[DFT-HSE06] Mg4O16Te3W in #5, ε_biax = -1% in the (001) plane: theoretical energy band gap = 4.3 eV
[DFT-HSE06] O2Si in #9: theoretical energy band gap = 7.4 eV; vs experimental value: O2Si (P3221): optical gap = 8.5 eV (the onset of absorption, not the exciton's peak, at 80 K, by optical absorption, on a single crystal)
[HISS] C12H7NO3 in P-1, at 1 GPa: theoretical energy band gap = 3.1 eV
[SOGGA11-X] MgS2Se2Zn3 in #35: theoretical energy band gap = 4.9 eV
[HSE06+D3(BJ)] S4SnTe in #2, ε_biax = +1% in the (100) plane, all other strains zero: theoretical energy band gap = 1.6 eV
[DFT-HSE06] ε-Co3N, ε_biax = +0.8% in the (10-10) plane: theoretical energy band gap = 0.0 eV
[DFT-PBEsol] wurtzite MgSe in P63mc: theoretical energy band gap = 2.5 eV; vs experimental value: MgSe (zincblende, F-43m): band gap = 4.0 eV
[DFT-PBEsol] LaPtO4 in P-1, on the lattice of LaNiO4: theoretical energy band gap = 0.0 eV
[HSE06+D3(BJ)] SbSe2 in #12, starting from the C2 structure: theoretical energy band gap = 1.2 eV
[DFT (LDA)] CrZn in #129, 90° magnetic spiral: theoretical energy band gap = 0.0 eV
[HISS] Br5ClZr2 in #38: theoretical energy band gap = 1.3 eV
[DFT-r2SCAN] SrP6 in Fddd, at 4 GPa: theoretical energy band gap = 0.0 eV
[OFR2] MoPd7 in #139, ε_biax = -2.25% in the (100) plane: theoretical energy band gap = 0.0 eV
[HSE12] FePdSb in #129, ++−− spin pattern: theoretical energy band gap = 0.0 eV
[HSE12s] HfFePd6 in P4/mmm, -2.4% biaxial strain in the (001) plane: theoretical energy band gap = 0.0 eV
[DFT-r2SCAN] 24R-CSi in #160: theoretical energy band gap = 2.1 eV; vs experimental value: band gap = 2.73 eV (24R, indirect, exciton energy gap (exciton binding energy not added), low temperature, optical absorption and luminescence)
[mBJ] AlInTe6Zn3 in #146: theoretical energy band gap = 1.7 eV
[r²SCAN+D3(BJ)] I4ORbV in #12: theoretical energy band gap = 0.0 eV
[DFT-HSE06] Ag2FeGeSe4 in #31 (remark: not the ground state): theoretical energy band gap = 1.1 eV
[evGW0@r²SCAN] Ge3Cl8 in F-43c, at 6 GPa: theoretical energy band gap = 6.7 eV
[HSE12] Ti3Sn in Pm-3m: theoretical energy band gap = 0.0 eV
[DFT (LDA)] Na2O in P42/mnm: theoretical energy band gap = 1.1 eV
[DFT-HSE06] ZrTi3B2 in P1, P1 order with 41% unlike pairs: theoretical energy band gap = 0.0 eV
[HSE06+D3] ScSeF in Pmmn: theoretical energy band gap = 1.9 eV
[DFT-HSE06] Ag2GeMgS4 in #121: theoretical energy band gap = 1.9 eV
[HSE06+D3(BJ)] BCl5GeH3PSi in #11, under an applied pressure of 1 GPa: theoretical energy band gap = 3.8 eV
[DFT-HSE06] O3W in #60: theoretical energy band gap = 2.8 eV; vs experimental value: O3W (monoclinic, P21/c): band gap = 2.8 eV
[DFT-HSE06] MgIr2Sn2 in P4/nmm: theoretical energy band gap = 0.0 eV
[DFT-PBEsol] Cl4Cs2F2Pb in #139: theoretical energy band gap = 1.8 eV
[PBEsol+SOC] Ba2O6RuSr in #148: theoretical energy band gap = 0.0 eV
[DFT-PBEsol] P4TaTi3 in #5: theoretical energy band gap = 0.0 eV
[DFT-HSE06] CuNi2Zr2 in #15: theoretical energy band gap = 0.0 eV